Computed values

In experiments on BaSiN2 (Cmce), the optical gap is 4.1 eV (roughly, at an unstated temperature).
Q: What does DFT-HSE06 give for BaSiN2 [Cmce]?
A: The computed E_gap is 4.12 eV.

Q: What does DFT-r2SCAN give for the 121Sb Mössbauer spectrum of Lu3SbO7 [P-1, #2]?
A: The mean IS (vs. InSb) is 8.11 mm/s.

Experiment gives Cs2Mn(SeO4)2·6H2O (P21/c) a density of 3.008 g/cm³ (single crystal, 293 K).
Task: estimate the r2SCAN+U result for Cs2Mn(SeO4)2·6H2O [P2_1/c, #14].
Answer: G 8.0 GPa, elastic modulus (E) 21.5 GPa, Poisson's coefficient ν 0.35, theoretical density 3.03 g/cm³, bulk modulus under hydrostatic loading 23.0 GPa and AU 0.87

Q: What does DFT-r2SCAN give for Sc2SiSb [Cmcm, #63]?
A: The Sc 3d PDOS at EF (states/eV/Sc atom) is 0.44, the Si 3p PDOS at EF (states/eV/Si atom) is 0.16, the Sb 5s PDOS at EF (states/eV/Sb atom) is 0.001 and the Sb 5p PDOS at EF (states/eV/Sb atom) is 0.097.

Q: What does DFT-r2SCAN give for Sr3Pd2Au2Si4 [Immm]?
A: The ε′(633 nm) is -6.0 and the imaginary part of the dielectric constant at a wavelength of 633 nm is 9.8.

Task: estimate the r2SCAN+rVV10 result for Na2BaThTe4 [P2/m].
Answer: hole mass along an axis tilted 3° from [101] 0.60 m0, b-axis hole effective mass 1.7 m0 and hole effective mass along [10−1] 6.3 m0

Q: What does DFT-r2SCAN give for Sr3Au2Si4 [C2/m, #12] (remark: metallic, and in good metals electrons carry most of the heat)?
A: The ratio of bulk to shear moduli (K/G) is 1.70, the vl is 4.52 km/s, the transverse sound velocity is 2.59 km/s, the Debye velocity is 2.88 km/s, the Debye temp. is 297 K and the minimum lattice thermal conductivity is 0.65 W/mK.

Task: estimate the DFT-r2SCAN result for RhGeTe [P21/c].
Answer: valence-band hole effective mass at an angle of 2° to c 0.18 m0, b-axis hole effective mass 0.48 m0 and hole mass 2° off the bc-plane normal 1.1 m0

Q: What does DFT-r2SCAN give for Cs3La(N3)6 [P-1]?
A: The G is 7.8 GPa, the elastic modulus (E) is 20.9 GPa, the Poisson's coefficient ν is 0.34, the theoretical density is 3.29 g/cm³, the bulk modulus under hydrostatic loading is 21.9 GPa and the AU is 0.96.

Task: estimate the r2SCAN+rVV10 result for Ba10N5IBr4 [R-3m, #166].
Answer: mean Bader charge on barium atoms 1.34 e, mean Bader charge on nitrogen atoms -1.86 e, mean Bader charge on iodine atoms -0.79 e and mean Bader charge on bromine atoms -0.82 e

Task: estimate the DFT-r2SCAN result for Sr3Au4Ga2 [C2/m, #12].
Answer: ρλ figure of merit along the worst transport axis 34.9 ×10⁻¹⁶ Ω m²

Q: What does DFT-r2SCAN give for Sc2CoIr [P4/mmm, #123]?
A: The C11 is 237 GPa, the C12 is 89.2 GPa, the C13 is 88.3 GPa, the C33 is 252 GPa, the C44 is 77.7 GPa and the C66 is 67.8 GPa.